compound, symmetry, case, theory, remark, result, experiment
TaRu2, I41/amd, "(001) surface, 18.0 Å film", r²SCAN, -, calculated energy gap 0.00 eV, -
orthorhombic Hf₄TiC₂N₃, Immm, "S_C, 1 of 6 replaced", HSE, -, average DOS within approximately ±0.4 eV of the Fermi level 0.268 states/eV per atom, -
tetragonal Au₄Cu₄Ge, I4/mmm, -, r2SCAN+SOC, -, average DOS within approximately ±0.2 eV of the Fermi level 0.296 states/eV per atom, -
monoclinic HfPt₂NiSi₄, Pm, "Ag_Pt (9-fold site), 1 of 8 replaced", GGA-PBEsol, -, ΔE_sub 1.87 eV, -
Li2O, Pnma, "Pd substituting for Li (3-fold site), 6.25% Pd", AM05, -, calculated largest Eg near the Fermi energy 1.460 eV; calculated HOMO-LUMO gap 0.388 eV, undoped Li2O (Fm-3m): band gap = 8.0 eV
ZnMoF6, R-3, "(11-20) surface, 13.0 Å film", HSE, -, net magnetic moment μ 0.25 Bohr magnetons per atom, -
monoclinic CdHg₂S₃, Cc, "(0 1 0)-oriented surface, slab thickness = 18.6 Å", r2SCAN+D3(BJ)+SOC, doubtful: it includes the strain energy of another functional's geometry, surface energy per unit area 0.47 J m⁻², -
monoclinic Pt₂AuZn₆, C2/m, "(0 1 0)-oriented surface, slab thickness = 7.6 Å", HSE12s, -, calculated energy gap 0.00 eV, -
monoclinic In₃Ga₂Te₅, C2/m, "In_Te⁰ (site 1 of 3), 30-atom host supercell, chemical potentials taken from the elemental phases", HSE, doubtful: it includes the strain energy of another functional's geometry, energy of formation 0.62 eV, -
rhombohedral CdSnO₃, R3c, "(112̄0)-oriented surface, slab thickness = 11.1 Å", GAM, -, ionization potential 6.35 eV, -
monoclinic BaPb₂Zr₃O₉, C2, -, HSE, -, average nearest-neighbor distance around Pb (CN = 5) 2.600 angstrom; average nearest-neighbor distance around Ba (CN = 5) 2.857 angstrom, -
trigonal Zr₃Pt₂PdZn₃, P31m, -, rev-vdW-DF2, -, average DOS within approximately ±0.4 eV of the Fermi level 0.638 states/eV per atom, -
trigonal Zr₃SSe₅, P31m, "two-dimensional crystal, 2-layer slab", HSEsol, doubtful, EA 5.16 eV, -
trigonal ZrRh₃Zn₂, P3̄m1, "Rh_Zn⁰ (site 3 of 3), 36-atom supercell", HSE, -, average DOS within approximately ±0.4 eV of the Fermi level 0.361 states/eV per atom, -
hexagonal MgLaCu₂, P6₃/mmc, "(101̄0)-oriented surface, slab thickness = 11.9 Å", TASK, -, average DOS within approximately ±0.2 eV of the Fermi level 0.710 states/eV per atom, -
TaV2Ga, P4/mmm, "Pb substituting for Ga, 1 in 8", PET-MAD-S 1.6 (machine-learned potential), -, ΔE_sub 1.73 eV, -